Calculated properties

Formula, Space group, Case, Method, Remark, Result, experiment
FeHf₂Si₂, No. 12, "arsenic on the silicon site (next to 1 Fe, 7 Hf and 1 Si), substituted fraction x = 1/12", vdW-DF3-opt1, doubtful: it includes the strain energy of another functional's geometry, energy of substitution 0.03 eV, -
Zn₂AgLa (110) surface, No. 225, 7.2 Å slab, TM, -, calculated energy gap 0.00 eV, -
Ca₃SrGe₂, No. 26, -, PET-OMat-S+D3(BJ) (machine-learned potential), -, GH 22.59 GPa; aggregate Young's modulus Y (VRH) 56.17 GPa; ν (Hill average) 0.243; longitudinal wave velocity of the polycrystalline aggregate 4.390 km s⁻¹; S-wave velocity of the polycrystalline material 2.557 km s⁻¹; Debye temperature derived from elastic moduli 277.2 K, -
Ge₅Si₃, No. 38, "gallium on the germanium site (site 3 of 4), substituted fraction x = 1/20", DFT (r2SCAN), -, a-axis length 3.946 Å; lattice parameter b 7.900 Å; lattice parameter c 11.14 Å; average distance from the impurity site to the 4 nearest atoms 2.408 Å; relative change in volume per atom 0.092 %, -
TiIn₂CaO₆, No. 146, "neutral calcium interstitial, 40-atom supercell, elemental reference states", r2SCAN+D3(BJ), -, ΔEf 0.73 eV, -
Si₇C₂Ge₅, No. 5, "neutral vacancy on the carbon sublattice, supercell of 56 atoms", hybrid DFT (HSE06), -, calculated max. energy gap near EF 0.428 eV; calculated ε(lowest unoccupied) − ε(highest occupied) 0.428 eV, -
In₆AuNiPt₄La₆, No. 189, -, DFT-PBEsol, -, volume per atom 23.1 A^3/atom, -
Pd₂CoSe₄, No. 12, -, DFT (r2SCAN), -, average nearest-neighbor distance around Pd (CN = 7) 2.644 Å; average nearest-neighbor distance around Co (CN = 7) 2.504 Å, -
NbGdO₄, No. 15, -, GAM, -, maximum site-projected spin moment 6.765 μB, -
Cr₂Te₂BrI, -, "titanium on the chromium site (next to 2 Br and 4 Te) in a sheet, substituted fraction x = 1/12", hybrid DFT (HSE06), doubtful, vacuum work function 5.66 eV, -
ReO3-type AlF₃, -, -, GW (G₀W₀@r2SCAN), -, calculated max. energy gap near EF 12.55 eV; calculated ε(lowest unoccupied) − ε(highest occupied) 12.55 eV, AlF3 (R-3c): band gap = 11.0 eV (approximate value)
ZnHgMgTe₃ (010) surface, No. 8, 6.7 Å slab, BEEF-vdW, -, EA 3.91 eV, -
NiPdGe₂, No. 11, -, DFT-PBEsol, without LO-TO splitting, highest-frequency Γ mode without LO–TO splitting 266 cm⁻¹, -
TiCaF₆ (001) surface, No. 225, 16.5 Å slab, DFT (r2SCAN), -, γ_surf 0.32 J/m2, -
Zn₃Mn₂MgSe₆, No. 189, -, DFT (r2SCAN), -, volume per atom 23.4 A^3/atom, -
Zr2Ti2VN5, R-3m, "neutral Ti vacancy, 40-atom cell", DFT-PBEsol, -, D(E) averaged from about 0.4 eV below to about 0.4 eV above EF 0.398 states/eV per atom, -
In₂Ru₂LaB, No. 123, "neutral helium at an interstitial site, 24-atom supercell, elemental reference states", r2SCAN+D3(BJ)+SOC, doubtful: it includes the strain energy of another functional's geometry, ΔEf 1.81 eV, -
Hf2TaIr, P4/mmm, -, hybrid DFT (HSE06), -, D(E) averaged from about 0.4 eV below to about 0.4 eV above EF 0.633 states/eV per atom, -
BaSiN2, I-42d, -, HSE06+BSE, -, reflectance (589 nm) 18.16 %; n(589 nm) 2.485, -
Ti₃NbO₈, No. 25, "nitrogen on the oxygen site (site 2 of 6), substituted fraction x = 1/16", DFT-PBEsol, -, D(E) averaged from about 0.4 eV below to about 0.4 eV above EF 0.276 states/eV per atom, -
RhLaGe₂ (001) surface, No. 63, 8.7 Å slab, HISS, -, D(E) averaged from about 0.2 eV below to about 0.2 eV above EF 0.419 states/eV per atom, -
Ru2NiAl2, I4mm, "neutral Ni-on-Al antisite (14-fold site), 25-atom cell", DFT (LDA), -, D(E) averaged from about 0.4 eV below to about 0.4 eV above EF 1.093 states/eV per atom, -
NiTeO4, Imma, "(110) surface, 8.5 Å film", TASK, not the ground state, magnetic moment 0.17 Bohr magnetons per atom, -
MgTe, No. 225, -, hybrid DFT (HSE06), -, volume per atom 26.0 A^3/atom, MgTe (P63mc): volume = 33.00 Å³/atom (diffraction)